Computed values

AlInO3 [#8] by SevenNet-l3i5 (machine-learned potential) → volume 11.8 Å³ per atom
AlIn5P4As2 [#8], +3% (001) biaxial strain by PET-MAD-S 1.6 (machine-learned potential) → volume 26.8 Å³ per atom
Al2SnCuS5 [#156], at 8 gigapascals by rev-vdW-DF2 → volume 16.6 Å³ per atom
MgPbO2 [P4mm] by vdW-DF-cx → volume 16.5 Å³ per atom
AlGaP2 [#160], at 6 gigapascals by revPBE+D3(BJ) → volume 18.7 Å³ per atom
rutile niobium dioxide by PBEsol → volume 11.6 Å³ per atom [lab value: NbO2 (I41/a): volume = 11.68 Å³/atom (diffraction)]
CdS [P63mc] by PBEsol → volume 24.8 Å³ per atom [lab value: CdS (F-43m): volume = 24.81 Å³/atom (diffraction)]
WTa4N4Cl4 [#156], at 6 gigapascals by rev-vdW-DF2 → volume 15.3 Å³ per atom
Pt5Ni3 [Cmm2], -1% biaxial strain in the (100) plane by PBE → volume 13.9 Å³ per atom
zinc-blende HgSe [F-43m] by PET-OMat-S (machine-learned potential) → volume 30.8 Å³ per atom [lab value: volume = 27.98 Å³/atom (diffraction)]
ZnCdS2 [#156], [0001] axis strained uniaxially by -3.6% by PBE → volume 22.6 Å³ per atom
B20 CoSi [P213] by PBE → volume 10.9 Å³ per atom
SnZnNa2O4 [#1] by PBEsol → volume 11.5 Å³ per atom
SnMgSTe [#123] by PET-OMat-S (machine-learned potential) → volume 26.1 Å³ per atom
Re3C [Cmcm], at 6 GPa by PET-MAD-S 1.6 (machine-learned potential) → volume 12.0 Å³ per atom
rock-salt lithium chloride [#225], [001] axis strained uniaxially by -0.8% by PBEsol → volume 16.1 Å³ per atom [lab value: unstrained LiCl (Fm-3m): volume = 17.00 Å³/atom (diffraction)]
Al5Ni3 [#123] by EAM (force field) (remark: doubtful: it relaxed to a cell whose proportions differ from the given one's by over 8%) → volume 12.4 Å³ per atom
GeSiCSn [R3m], -1% biaxial strain in the (0001) plane by PBE → volume 18.7 Å³ per atom
Sn2In3Ag3 [#25], at 2 gigapascals by r2SCAN → volume 22.5 Å³ per atom
MoWNbSi6 [#42], -1.2% (001) biaxial strain by PET-MAD-S 1.6 (machine-learned potential) → volume 13.4 Å³ per atom
VNbTi2N4 [#12] by GFN1-xTB (tight binding) → volume 8.2 Å³ per atom
InScYN3 [#107], -2% (100) biaxial strain by PBEsol → volume 12.4 Å³ per atom
Ag2CeGe2 [#139] by AM05 → volume 19.5 Å³ per atom [lab value: volume = 20.30 Å³/atom (diffraction)]
Mo4SeTe7 [#6], +1.5% (001) biaxial strain by rev-vdW-DF2 → volume 25.3 Å³ per atom